We ran DFT-r2SCAN on BLiO₂ in I4̄2d and found that its volume is 7.1 Å³/atom. Experiment gives BLiO2 (P21/c) a volume of 9.26 Å³/atom (diffraction).

When MoTe₂ in P6̄m2 (at T = 300 K) is calculated with r²SCAN+rVV10, the median speed (heat carriers along the best direction) is 1.9 km/s and the median lifetime (heat carriers along the best direction) is 36 ps.

We ran DFT-HSE06 on B₃Cd₄O₁₀Y in Cm and found that its electronic permittivity is 3.39, its refractive index is 1.84, its birefringence is 0.069, its reflectance below the gap is 0.088 and its electronic polarisability is 22.7 Å³ per formula unit.

We ran r²SCAN with spin–orbit coupling on electrons in the conduction band of 1T-Te₂Zr in P3̄m1 (remark: The undoped crystal's own electrons and holes change the coefficient by 10 μV/K or more up to 10²¹ per cm³ at 300 K, up to 10²¹ at 600 K and up to 10²¹ at 900 K, and the second set's often at heavier doping and lower temperature too. Those values hang on the overlap, and on giving electrons and holes the same relaxation time. r2SCAN can close a real gap. HSE06 gives these bands no gap) and found that its Seebeck coefficient at 900 K (doping 1e+18 per cm³) is -35 μV/K, its Seebeck coefficient at 900 K (doping 1e+19 per cm³) is -35 μV/K, its Seebeck coefficient at 900 K (doping 1e+20 per cm³) is -38 μV/K and its Seebeck coefficient at 900 K (doping 1e+21 per cm³) is -51 μV/K.